DFT results

crystal & space group & system & experiment & functional & average volume per atom [Å^3/atom] \\
\hline
K2CuFe(CN)6 & P-1 & - & volume 15.84 Å³/atom (diffraction) & DFT (r2SCAN) & 15.6 \\
NbPd2 & Immm & - & - & DFT (r2SCAN) & 15.6 \\
BeNi$_3$Ta$_3$B$_2$ & P$\bar{6}$2m & - & - & DFT (r2SCAN) & 11.2 \\
TlSbO$_3$ & P$\bar{3}$ & - & TlSbO3 (P6322): volume 17.40 Å³/atom (diffraction) & r2SCAN+rVV10 & 18.8 \\
Os$_2$Mg$_2$Li$_4$O$_9$ & C2/m & - & - & DFT (r2SCAN) & 9.6 \\
CaPdGa & Pnma & - & - & DFT (r2SCAN) & 20.1 \\
Os$_2$SrSb$_2$ & I4/mmm & spin polarization neglected & - & DFT (r2SCAN) & 22.8 \\
PtIrLu$_2$ & Fm$\bar{3}$m & - & - & DFT (PBE) & 19.6 \\
SiAs$_2$ & P$\bar{4}$2$_1$m & - & SiAs2 (Pa-3): volume 18.21 Å³/atom (diffraction) & r2SCAN+rVV10 & 23.4 \\
LaLi$_2$Ge & Fm$\bar{3}$m & - & - & DFT (r2SCAN) & 19.1 \\
Fe2VAl & I4/mmm & - & - & DFT (r2SCAN) & 11.3 \\
SnPbTe$_2$ & R$\bar{3}$m & - & - & rev-vdW-DF2 & 33.5 \\
MnCsF$_4$ & Pbam & - & MnCsF4 (P4/nmm): volume 16.66 Å³/atom (diffraction) & r2SCAN+U+rVV10 & 16.2 \\
Ho5Tl3 & P63/mcm & - & - & DFT (PBEsol) & 27.4 \\
Cr$_2$VMoO$_8$ & P1, no. 1 & - & - & r2SCAN+U & 11.8 \\
Ni$_9$La$_2$B$_6$ & R$\bar{3}$m & - & - & DFT (PBE) & 12.0 \\